First-principles data

* Zn2GeSiN4 in I-42m, P substituting for N, 1 in 16: HSE06 hybrid DFT theoretical largest energy gap near the Fermi level 1.768 eV, theoretical energy separation between the highest filled and lowest empty states 1.768 eV
* NaYP2S6 in P-1, #2: DD-r2SCANH theoretical largest energy gap near the Fermi level 4.208 eV, theoretical energy separation between the highest filled and lowest empty states 4.208 eV
* Sr2SnO4 in P42/ncm, V substituting for Sn, 1 in 4: HSE06 hybrid DFT (remark: doubtful) theoretical largest energy gap near the Fermi level 3.059 eV [experiment: undoped Sr2SnO4 (Cmce): optical gap 4.6 eV (roughly, at an unstated temperature, by optical absorption)]
* delafossite CuInO2, Be at the In position, site fraction 1/7: PBEsol0 theoretical largest energy gap near the Fermi level 1.183 eV, theoretical energy separation between the highest filled and lowest empty states 0.000 eV, total spin magnetic moment of the cell 1 Bohr magnetons, maximum site-projected spin moment 0.283 Bohr magnetons